Calculated properties

At the r²SCAN level, Cu2MgThSe4 (space group Pm) shows a density of 6.26 g/cm³ and a cohesive energy of 4.32 eV/atom.
At the DD-RSH-CAM with spin-orbit coupling level, NaLiAs2Se4 (space group Pc) shows a calculated band gap of 1.65 eV.
According to harmonic phonons (r2SCAN+U, with PBEsol+U's Born charges), Li7Mn2O6F3 (space group P-31m) has a lowest optical phonon at Γ (negative if imaginary) by r2SCAN+U of 149 cm⁻¹, a highest phonon at Γ without the LO shift by r2SCAN+U of 690 cm⁻¹, a lowest phonon among the waves that double the cell (negative if imaginary) by r2SCAN+U of 75 cm⁻¹, a most imaginary phonon (negative, or 0 if there is none) by r2SCAN+U of 0 cm⁻¹, a top of the phonon spectrum by r2SCAN+U of 729 cm⁻¹ and a mean phonon frequency by r2SCAN+U of 390 cm⁻¹.
According to r²SCAN, GaSn8Ge (space group I-4) has a density of 5.56 g/cm³, an energy above competing phases of 31 meV/atom, a cohesive energy of 3.25 eV/atom and a states at Fermi level of 0.26 per eV per atom.
At the r²SCAN level, La2AgSBr5 (space group Cm) shows an electronic permittivity by r2SCAN of 4.58.
According to r²SCAN, SrRe2O8 (space group P4/nnc) has a calculated band gap of 4.66 eV.
According to r²SCAN, PbLaO2Cl (space group C2/m) has a formation energy of -2.56 eV per atom.
At the r2SCAN, of the electrons alone, at long wavelengths level, SrLaGaO4 (space group I4mm) shows a refractive index of 2.053 and a birefringence of 0.039. Experiment gives SrLaGaO4 (alloy, I4/mmm) a refractive index of 2.0189 (in the basal plane, ellipsometry at 488 nm).
At the r²SCAN level, TiSn2O6 (space group Cm) shows a formation energy of -2.27 eV per atom.
According to r2SCAN, for the best-conducting or the mean polarisation, PtInAl (space group P4/nmm) (remark: above a zero of ε1 at 2.87 eV that is too damped to count) has an energy of the lowest plasmon for the best-conducting or the mean polarisation of 14.49 eV.
At the r2SCAN, for the best-conducting or the mean polarisation level, Ca2MgAl3 (space group R-3m) shows an energy of the lowest plasmon for the best-conducting or the mean polarisation of 12.44 eV.
At the r2SCAN+rVV10 level, Ti2CSb2 (space group P-3m1) shows a density of 6.30 g/cm³, an energy above competing phases of 38 meV/atom, a cohesive energy of 5.26 eV/atom and a states at Fermi level of 0.40 per eV per atom.
According to r²SCAN, LaSeF (space group P6_3/mmc) has a bulk modulus of 85 GPa.
According to r2SCAN+rVV10, ZrO(C4O4) (space group P1) has a calculated band gap of 2.55 eV.
According to r2SCAN+rVV10, ZrIBr (space group P-6m2) has a volume of 28.0 Å³ per atom.
According to r2SCAN+rVV10, SbCO2I3 (space group P4/mmm) has a density of 4.22 g/cm³, an energy above competing phases of 138 meV/atom, a cohesive energy of 3.60 eV/atom and a states at Fermi level of 0.00 per eV per atom.
According to r2SCAN+rVV10, LiSrBi2Br (space group Cmcm) has a width of the hyperbolic range of photon energy of 2.93 eV, a chroma C* of 11, a lightness L* of 84, a redness a* of -2, a yellowness b* of 11 and a least plasma energy over polarisations of 0.39 eV.
According to Boltzmann equation in PET-MAD, on a structure that the potential relaxed and DFT didn't, LaLuSe3 (space group Pnma) (temperature: 300) has a mean lattice thermal conductivity at 300 K by the Boltzmann equation in a learned potential of 1.61 W/(m K), a lattice thermal conductivity in its best direction at 300 K by the Boltzmann equation in a learned potential of 1.85 W/(m K), a lattice thermal conductivity in its worst direction at 300 K by the Boltzmann equation in a learned potential of 1.44 W/(m K), a ratio of the best direction's lattice thermal conductivity to the worst's at 300 K by the Boltzmann equation in a learned potential of 1.28, a mean lattice thermal conductivity with one isotope of each element at 300 K by the Boltzmann equation in a learned potential of 1.63 W/(m K) and a mean width of the phonons, as a share of their frequency, at 300 K by the Boltzmann equation in a learned potential of 1.7 %.
According to evGW0, Cs3As5O9 (space group P31m) has a calculated band gap of 5.88 eV.
According to GGA-PBE, Y2MgAu2 (space group P4/mbm) has a formation energy of -0.77 eV per atom.
According to HSE, Na2LiBN2 (space group I4/mmm) has a formation energy of -0.52 eV per atom.
At the r²SCAN level, LaPdGe2 (space group Cmcm) shows a density of 7.66 g/cm³, an energy above competing phases of -5 meV/atom, a cohesive energy of 4.83 eV/atom and a states at Fermi level of 0.33 per eV per atom.
According to PBEsol, for the best-conducting or the mean polarisation, BaPt (space group P63/mmc) (wavelength: 1064, thickness: 10) (remark: above a zero of ε1 at 0.21 eV that is too damped to count) has an energy of the lowest plasmon for the best-conducting or the mean polarisation of 7.79 eV.
According to PBEsol, Reuss's bound at 300 K, La3AlO (space group Pm-3m) has a Reuss bulk modulus at 300 K by PBEsol of 71 GPa.
At the r2SCAN+rVV10 level, Tl2IBr (space group Pmma) shows a mean electron effective mass of 0.46 electron masses.
At the r2SCAN+rVV10 level, K2BaSnTe4 (space group I-42m) shows a calculated Kane energy of the transition across the least direct gap of 0.00 eV and a calculated height of the onset of absorption above the band gap of 0.75 eV.
At the r²SCAN level, Rb2Na3Mg2Sb6 (space group P4mm) shows a width of the clear window above the lowest plasmon of 0.06 eV, a width of the hyperbolic range of photon energy of 1.33 eV, a chroma C* of 53, a lightness L* of 82, a redness a* of -11 and a yellowness b* of 52.
At the r2SCAN+rVV10 level, Hf2BCl2 (space group R-3m) shows a spin polarisation of the current, negative for the minority spin of 0.0 %, a root-mean-square Fermi velocity of 7.45 10⁵ m/s, a lowest plasma frequency of any direction of 0.42 eV, a resistivity times mean free path of 22.9 10⁻¹⁶ Ω m², a resistivity times mean free path, along the best axis of 15.3 10⁻¹⁶ Ω m² and a highest plasma frequency of any direction of 4.90 eV.
According to r2SCAN+rVV10, RbSrAs (space group Pnma) has a bulk modulus of 26 GPa.
At the r²SCAN level, MgTiO2(OH)2 (space group Pm) shows a depth of the polar well of 58.5 meV per atom and a barrier to reversing the polarisation of 58.5 meV per atom.
According to BEEF-vdW, Sr5Ca4C9S3 (space group P2_1) has a volume of 19.8 Å³ per atom.
At the r²SCAN level, YB3O6 (space group C2) (remark: without LO-TO splitting) shows a highest zone-center phonon frequency of 1493 cm⁻¹.